r2SCAN+rVV10 predicts that HgIn4Se3 (Pmn21) has an average volume per atom of 32.2 Å3/atom.
r2SCAN predicts that the (010) surface of NdNiGa4 (Cmcm) (remark: on (010), with the saddle 0.58 eV below the gas) has a dissociative adsorption barrier of gas-phase H2S (r2SCAN) of 0.00 eV.
r2SCAN predicts that a dilute Ag dopant in A15 tungsten has an E_sol(Ag_W) of 2.22 eV, an enthalpy of solution of Ag substituting for W at the solubility limit of 2.22 eV and a relaxation volume of Ag on the W site of -0.8 Å3.
HSEsol gives Hg27TeS26 (F-43m, #216) an average volume per atom of 25.3 Å3/atom.
HSEsol predicts that RuZn8Si7Sb16 (I-4, #82) has an average volume per atom of 26.7 Å3/atom.
a search for surface states (r2SCAN+rVV10) gives tetragonal thallium indium ditelluride (I4/mcm, #140) (remark: may differ on a face or cut of like energy) a calculated energy depth to which empty surface states extend into the bandgap of 0.00 eV, a calculated extent of occupied surface states into the band gap of 0.00 eV and a calculated part of the energy gap Eg taken up by surface states of 0.00 eV.
Experiment gives PtSn2 (Fm-3m) a volume of 22.25 Å³/atom (diffraction). LDA predicts that fluorite-type PtSn2 has an average volume per atom of 21.9 Å3/atom.
r2SCAN, against HSE06's band edges gives a substitutional Mn impurity at the Se site (Mn_Se) in TeSeO4 (Ima2, #46) a position of the defect's donor level below E_CBM of 2.74 eV and an acceptor transition level relative to the valence band maximum of 1.79 eV.
r2SCAN gives Sr6ScAl(BO3)6 (R-3, #148) an E_form of -3.14 eV per atom.
r2SCAN+rVV10 predicts that yttrium borate (Pnma, #62) has a calculated VBM–CBM gap of 5.49 eV.
r2SCAN predicts that MnCo5Ga4 (P4/mmm) has an E_form of -0.20 eV per atom.
the study of a defect (r2SCAN, against HSE06's band edges) gives a substitutional Sr impurity at the Y site (Sr_Y) in YWN3 (C2/c, #15) a ΔEf of the defect at midgap under optimal growth conditions for its formation of 0.88 eV.